Computed values

1. Co₂AgAl₄ in R3m: PBEsol density of states within about 0.2 eV of the Fermi level 0.650 states/eV per atom, spin polarisation near the Fermi level -32.05 %, largest spin moment on one atom 0.907 μB
2. HgZn₂S₃ (11-20) in R3m, 5.8 Å film: WC (remark: doubtful: it includes the strain energy of another functional's geometry) surface energy 0.4 J/m2
3. Y₅AgZn₂ in Fmmm, substitutional calcium impurity at the yttrium site (Ca_Y) (15-fold site), 1 in 20: r²SCAN lattice constant a 10.43 Å, lattice constant b 10.47 Å, lattice constant c 15.33 Å, mean distance from the doped site to its 15 nearest neighbours 3.586 Å, change in volume per atom 0.472 %
4. MoReS3Se in Pmm2, Bi substituting for Re (next to 4 S and 2 Se), 1 in 4: r2SCAN+D3(BJ) substitution energy 3.0 eV
5. Li₂NiCu₉ in P-3m1: SevenNet-l3i5 (machine-learned potential) shear modulus (Hill average) 40.69 GPa, Young's modulus (Hill average) 109.4 GPa, energy of mixing from LiCu3 and NiCu3 in the Pm-3m structure -9.589 meV/atom, Poisson's ratio (Hill average) 0.345, longitudinal speed of sound in a polycrystal 4.742 km/s, transverse speed of sound in a polycrystal 2.309 km/s
6. Y₅PdIn₄ (101) in P4/mmm, 6.9 Å film: PBEsol density of states within about 0.2 eV of the Fermi level 0.914 states/eV per atom
7. Cs₄Sb₂O₅ in Cm, neutral cesium vacancy (V_Cs) (site 4 of 4), 44-atom cell, from the pure elements: HSE06 (remark: doubtful: it includes the strain energy of another functional's geometry) defect formation energy 3.7 eV
8. ordered Mg₀.₅Hg₀.₅Se (110) in I-42d, 8.5 Å film: r²SCAN surface energy 0.3 J/m2
9. MgZn₄S₄Se in Imm2: HSE06 energy of formation -1.1 eV/atom
10. A15 V₃Ir in Pm-3n: r²SCAN lattice constant a 4.756 Å; vs measured: a = 4.786 Å (Cr3Si type)
11. Ta2W2S7Te in P1, neutral S vacancy (site 2 of 7), 24-atom cell: r2SCAN+D3(BJ) density of states within about 0.4 eV of the Fermi level 0.416 states/eV per atom
12. V₂Al₃ (100) in P4/m, 9.0 Å film: r2SCAN+rVV10 calculated band gap 0.0 eV
13. chalcopyrite AgInSe2 in I-42d: PET-MAD-S 1.6+D3(BJ) (machine-learned potential) volume 27 Å³/atom; vs measured: volume 27.00 Å³/atom (diffraction)
14. Sr₃HfV₂O₉ in P-3m1, neutral hydrogen interstitial (Hᵢ), 30-atom cell: HSE06 density of states within about 0.4 eV of the Fermi level 0.002 states/eV per atom, net spin moment of the cell 3 μB, largest spin moment on one atom 0.837 μB
15. Mo₂Ru₃Co₃ in Amm2, neutral molybdenum-on-cobalt antisite defect (Mo_Co) (site 2 of 2), 32-atom cell, from the pure elements: HSE06 (remark: doubtful: it includes the strain energy of another functional's geometry) defect formation energy -0.1 eV
16. TaPt₂SeS₄Te in Cm: r2SCAN+D3(BJ) energy of formation -0.6 eV/atom
17. Cs₂BaSn₂S₄ in C2/m: PBEsol (remark: without LO-TO splitting) top optical phonon 287 cm-1
18. RhCo₃Ni₂ (11-20) in P3m1, 3.8 Å film: PBEsol+SOC work function 4.6 eV
19. La₃SnSb₂ (010) in Immm, 9.7 Å film: AM05 calculated band gap 0.0 eV
20. YHBrI in P-3m1, 2D sheet, 1 layer: HISS+SOC calculated band gap 4.4 eV
21. Zr2Ti2Nb2Ni9 in P1: r²SCAN density 8.069 g/cm³, mean distance to the nearest neighbour 2.486 Å, lattice constant a 6.003 Å, lattice constant b 6.031 Å, lattice constant c 7.057 Å, mean distance from Nb to its 12 nearest neighbours 2.695 Å
22. Li4SO in P4/mmm: PBEsol static permittivity 11
23. D03 Fe3Ga in Fm-3m, Si substituting for Fe (next to 8 Fe), 8.33% Si: PBEsol lattice constant a 5.646 Å, mean distance from the doped site to its 8 nearest neighbours 2.398 Å, change in volume per atom -1.069 %
24. Sr₂Bi₂Cu₂S₄TeSe in Amm2: PET-MAD-S 1.6 (machine-learned potential) energy of formation -1.0 eV/atom